First-principles data

In the lab, Cu3TaS4 (P-43m) shows a band gap of 2.83 eV (powder, optical spectroscopy). At the HSE level, sulvanite-type Cu3TaS4 in P-43m shows a computed VBM–CBM gap of 3.04 eV. At the SevenNet-l3i5 (machine-learned potential) level, In₅PAs₂Sb₂ in Imm2 (remark: without LO-TO splitting) shows a highest optical phonon frequency at Γ of 295 cm⁻¹. According to revPBE, the lanthanum yttrium gallium oxide LaYGa₂O₆ in P4/mmm has a harmonic mean of the directional hole effective masses of 0.859 m_0. Experimentally, unstrained SrTiO3 (cubic perovskite, Pm-3m) has a smallest direct gap of 3.75 eV (Γ-Γ). According to GW (G₀W₀@PBE), cubic perovskite strontium titanium oxide (biaxially strained by +4.5% in the (001) plane) has a computed minimum direct band gap of 3.392 eV. At the GGA-PBEsol level, SrCu₂Ga intermetallic in R3̄m (+1% strain along the [0001] axis, no transverse cell relaxation) shows a mean density of states in a window of roughly ±0.2 eV centred on E_F of 0.479 states/eV per atom, an average Fermi velocity of 6.258 10⁵ m/s, a ΔE vs. the undeformed cell of 0.495 meV/atom and a uniaxial tensile stress (negative in compression) of 0.903 GPa. According to DFT-LDA, a 2D form of germanium monophosphide (GeP) (ε_biax = -1% in plane) has a computed minimum direct band gap of 1.791 eV. At the GGA-PBEsol level, Lu₂Zn₁₇ intermetallic in R3̄m (biaxially strained by +2.4% in the (0001) plane) shows a mean density of states in a window of roughly ±0.4 eV centred on E_F of 0.239 states/eV per atom, a ΔE vs. the undeformed cell of 10.73 meV/atom and an average in-plane stress (tensile positive) of 4.537 GPa. According to GGA-PBEsol, NaSbTe₂ in R3̄m (+3.6% strain along the [0001] axis, no transverse cell relaxation) (remark: without LO-TO splitting) has a highest optical phonon frequency at Γ of 163 cm⁻¹.